tetragonal B2NAs (P-4m2) (+1% biaxial strain in the (110) plane) was studied in MACE-MPA-0+D3(BJ) (machine-learned potential) (remark: doubtful: it relaxed to a cell whose proportions differ from the given one's by over 8%), where its average volume per atom equals 10 Å³ per atom. orthorhombic Zr3GeO8 (Pmm2) was studied in rigid-ion Morse (force field) (remark: doubtful: it relaxed to a cell whose proportions differ from the given one's by over 8%), where its average volume per atom equals 11 Å³ per atom. Measurements on Zr3GeO8 (I-42m) find a volume of 10.91 Å³/atom (diffraction). orthorhombic silicon carbide (Imm2) was studied in DFT (PBE), where its average volume per atom equals 11 Å³ per atom. Experimentally, SiC (R3m) has a volume of 10.35 Å³/atom (diffraction). tetragonal ordered EuCd0.5Zn0.5 (P4/mmm) (at 1 GPa) was studied in LDA (VWN), where its total magnetic moment per atom equals 3.5 μB per atom. hexagonal aluminum monosulfide (P63mc) was studied in r2SCAN+D3(BJ)-ATM, where its average volume per atom equals 22 Å³ per atom. ZrTiSiGe (Pmmm) (+1% uniaxial strain along [001]) was studied in DFT (PBEsol), where its average volume per atom equals 17 Å³ per atom. orthorhombic vanadium tantalum silicide (VTa3Si4) (Pmm2) (on the lattice of HfTa3Si4) was studied in DFT (PBE), where its average nearest-neighbor distance equals 2.652 Å and its avg. NN distance at the V site (10 neighbors) equals 2.766 Å. Within DFT (PBEsol), cubic tin disulfide (Fd-3m) (-1% uniaxial strain along [110]) (remark: without LO-TO splitting) is found to have a highest optical phonon frequency at Γ of 318 cm^-1. Measurements on unstrained SnS2 (P-3m1) find a highest zone-centre phonon of 339 cm⁻¹ (single crystal, room-temperature far-infrared reflectivity). Within PET-OMat-S (machine-learned potential), trigonal Al3As2Sb (P3m1) is found to have a bulk modulus of 59 GPa. Sn5C4Ge (R3m) was studied in DFT-LDA, where its formation energy from the elements equals 0.8 eV atom⁻¹. tetragonal ordered KCl0.5I0.5 (P4/mmm) (at 1 GPa) was studied in GW (G0W0 from PBE), where its calculated E_gap equals 5.3 eV. Within rVV10, hexagonal ordered W0.75Mo0.25Se2 (P-6m2) (-1% biaxial strain in the (0001) plane) is found to have a calculated E_gap of 0.8 eV. orthorhombic ordered Ga0.5In0.5N (Pmc21) (Pm order with 67% unlike pairs) was studied in revPBE (remark: doubtful: it includes the strain energy of another functional's geometry), where its relative energy vs. P3m1 ordering equals -30.19 meV per atom. Within DFT-LDA, rhombohedral Ru-Ni compound RuNi (R-3m) (-0.8% biaxial strain in the (0001) plane) (remark: doubtful) is found to have a strain perpendicular to the (0001) plane of 0.486 %. orthorhombic zinc gallium aluminum oxide (ZnGaAlO4) (Imma) was studied in DFT (PBEsol), where its m_e* equals 0.29 m₀. cubic BaTiO3 (Pm-3m) was studied in r2SCAN meta-GGA, where its m_e* equals 0.61 m₀. Experimentally, BaTiO3 (P4mm) has an electron mass of 6.5 m_e. Within HSE06@PBE, a 2D sheet of lead zirconium bromide (PbZrBr6) (+1.5% biaxial strain in its plane) is found to have a calculated smallest valence-to-conduction band gap at the same k-point of 4.101 eV. rhombohedral ordered In0.5Al1.5O3 (R3) was studied in PET-MAD-S 1.6+D3(BJ) (machine-learned potential), where its average volume per atom equals 9 Å³ per atom. spinel nickel indium sulfide was studied in DFT (PBEsol) (remark: not the ground state), where its average volume per atom equals 20 Å³ per atom. rhombohedral Nb-Ru-Ag compound Nb2Ru3Ag (R-3m) was studied in PET-OMat-S (machine-learned potential), where its average volume per atom equals 16 Å³ per atom. Within DFT (PBE), orthorhombic ordered Ge0.3Si0.7 (Imm2) is found to have a calculated smallest valence-to-conduction band gap at the same k-point of 0.782 eV. Heusler Ru2FeSn was studied in DFT (PBEsol), where its cell length a equals 6.149 Å, its mass per unit volume equals 10.76 g/cm³ and its average nearest-neighbor distance equals 2.662 Å. Experimentally, it has a = 6.186 Å (15 K, neutron powder diffraction). orthorhombic CaMgAsI (Pmm2) (+2% biaxial strain in the (001) plane) was studied in DFT (PBEsol), where its cell length a equals 4.588 Å, its unit cell dimension b equals 4.803 Å, its cell parameter along the c axis equals 6.554 Å, its mass per unit volume equals 3.060 g/cm³, its average nearest-neighbor distance equals 2.734 Å and its shortest Ca–X distance (X in the first shell) equals 2.798 Å. 2H-copper scandium oxide (on the lattice of CuInO2) was studied in DFT-LDA (remark: without LO-TO splitting), where its highest optical phonon frequency at Γ equals 696 cm^-1. In4GaAlAs6 (P3m1) was studied in RPBE (remark: doubtful: it includes the strain energy of another functional's geometry), where its formation energy from the elements equals -0.3 eV atom⁻¹. trigonal gallium aluminum nitride (GaAl2N3) (P-3m1) (+2.4% biaxial strain in the (0001) plane) was studied in HSE06@PBE, where its calculated smallest valence-to-conduction band gap at the same k-point equals 3.533 eV. Experimentally, GaAl2N3 (alloy, P63mc) has a band gap of 4.87 eV (film, optical transmittance and reflectance). Within rVV10, orthorhombic Be-Pd compound Be2Pd3 (Fmmm) (remark: doubtful: the average over energy may be far from the value at the Fermi level itself, and can even change the other way) is found to have a density of states N(E) averaged over approximately E_F ± 0.4 eV of 0.285 states/eV per atom. Within DFT-LDA, tetragonal zirconium oxysulfide (P4/nmm) (+1.5% biaxial strain in the (001) plane, other dimensions held) is found to have a m_e* of 0.41 m₀. YNbO4 (Cmmm) was studied in DFT-LDA, where its m_e* equals 0.79 m₀. monoclinic hafnium platinum sulfide (HfPtS4) (P2/m) (-0.8% uniaxial strain along [001]) was studied in GW (G0W0 from PBE) (remark: doubtful: the step to a band edge, which was taken from another method's bands, may not hold here), where its calculated smallest valence-to-conduction band gap at the same k-point equals 1.493 eV. Within HSE06 hybrid DFT, trigonal PtSn3S7Se (P3m1) is found to have a calculated E_gap of 1.4 eV. Within DFT (PBE), tetragonal Fe-Co-Pd compound Fe2CoPd (P4mm) is found to have a total magnetic moment per atom of 1.9 μB per atom.